{"formula": "Ba2LuVO6", "sg": "Fm-3m", "xc": "HSE06", "electron effective mass [m_e]": 0.90}
{"formula": "chalcopyrite CdSiAs2", "case": "-1% isotropic strain within the (100) plane", "xc": "PET-MAD-S 1.6 (machine-learned potential)", "lowest ω_opt(Γ) (< 0 if imaginary) [1/cm]": 51.76}
{"formula": "BaSnTeO6", "sg": "P-6c2, hexagonal", "case": "keeping the BaGeTeO6 lattice", "xc": "r²SCAN", "lowest ω_opt(Γ) (< 0 if imaginary) [1/cm]": 58.54, "average high-frequency dielectric constant": 3.209, "n_avg (long-wavelength limit, mean over directions)": 1.792, "ne − no": -0.064}
{"formula": "InAl2NP2", "sg": "Imm2, orthorhombic", "case": "ε_biax = +3% in the (001) plane, all other strains zero", "xc": "PBE0-1/3", "calculated band gap [eV]": 2.72}
{"formula": "CsInBr3", "sg": "Imm2", "xc": "PBEsol", "lowest ω_opt(Γ) (< 0 if imaginary) [1/cm]": 24.21, "average high-frequency dielectric constant": 3.086, "n_avg (long-wavelength limit, mean over directions)": 1.757}
{"formula": "La2Ir2Zn", "sg": "Immm, orthorhombic", "xc": "PBEsol", "formation energy per atom [eV atom⁻¹]": -0.60}
{"formula": "PtCoGeSi", "sg": "Pmn2_1, orthorhombic", "xc": "r²SCAN", "formation energy per atom [eV atom⁻¹]": -0.42}
{"formula": "Na2ScF5", "sg": "Immm, orthorhombic", "case": "pressurized to 6 GPa", "xc": "TASK", "calculated band gap [eV]": 8.22}
{"formula": "ordered CaOBr0.75Cl0.25", "sg": "Cm, monoclinic", "xc": "MACE-MPA-0+D3(BJ) (machine-learned potential)", "G_VRH [GPa]": 14.72, "Hill-averaged Young's modulus [GPa]": 37.04, "frequency of the highest optical mode at Γ in the computed cell [1/cm]": 960.5, "alloy formation enthalpy from the C2/m parent compounds CaOCl and CaOBr [meV/atom]": 1.138, "Poisson's ratio (Voigt–Reuss–Hill average)": 0.258}
{"formula": "TiSe", "sg": "P63/mmc", "xc": "PBEsol+D3(BJ)", "mean atomic volume [Å³/atom]": 15.8, "lab value": "volume 17.06 Å³/atom (diffraction)"}
{"formula": "Be3Zn3S2Se4", "sg": "Cm, monoclinic", "xc": "SevenNet-l3i5 (machine-learned potential)", "formation energy per atom [eV atom⁻¹]": -0.78}
{"formula": "Cs2AsCl5", "sg": "I4mm, tetragonal", "case": "keeping the Fr2AsCl5 lattice", "xc": "HSE06", "calculated band gap [eV]": 4.20}